## Li4UO5 [I4/m]
r²SCAN results
mass per unit volume: 5.78 g/cm3
E_compound − E_competing phases: -21 meV/atom
energy of cohesion: 5.31 eV/atom

## PrAgAl [Pnma]
r²SCAN results
bulk modulus B_0: 65 GPa

## Sb2Te3 [C2/m], oxygen in an interstitial position
r2SCAN+rVV10, against HSE06's band edges results
E_A − E_V: 0.24 eV
deepest defect energy level (above the VBM or below the CBM, whichever is closer): 0.24 eV

## ZnHfO3 [R3c], (01-12) surface
r²SCAN results
surface energy per unit area: 1.47 J m⁻²

## BaCdP [C2/m]
r²SCAN results
V/N: 29.6 Å³ per atom

## AgSi15C16 [I-43m]
r²SCAN results
magnetization M: 0.00 μB per atom

## CeCuIn [P-62m]
r²SCAN results
remark: the magnetic order is undecided
largest local moment: 1.05 Bohr magnetons
saturation magnetization: 0.22 T
magnitude of the spin polarization at the Fermi level: 51 %
magnetic energy difference ΔE = E_other − E_FM (lowest-energy other order): 0.0 meV per magnetic atom

## Ca2Pd2Sn [C2/c]
r²SCAN results
mass per unit volume: 5.99 g/cm3
E_compound − E_competing phases: -8 meV/atom
energy of cohesion: 3.94 eV/atom
D(E_F): 0.63 per eV per atom

## Bi2S3 [R-3m]
HSE06+D3 results
E_form: -0.39 eV/atom
expt.: Bi2S3 (bismuthinite, Pnma): formation enthalpy -143.1 kJ/mol

## Ag16InAl15Se8S24 [P1], (112) surface
r²SCAN results
surface energy per unit area: 0.51 J m⁻²

## PdSb2 [Pa-3]
r2SCAN+rVV10 results
E_form: -0.35 eV/atom

## Fe2Co3Ge [P-3m1], (10-14) surface
r²SCAN results
vacuum work function: 4.79 eV

## Sc2S5O13 [P-1]
r2SCAN+rVV10 results
V/N: 12.8 Å³ per atom

## GdPt2Zn3 [P6/mmm], (11-20) surface
r²SCAN results
vacuum work function: 4.02 eV

## NbSi31 [Cm]
r²SCAN results
remark: the magnetic order is undecided
largest local moment: 0.54 Bohr magnetons
saturation magnetization: 0.02 T
magnetic energy difference ΔE = E_other − E_FM (lowest-energy other order): -2 meV per magnetic atom

## Rh2Sn [Pnma]
r²SCAN results
V/N: 15.8 Å³ per atom
expt.: volume 15.94 Å³/atom (diffraction)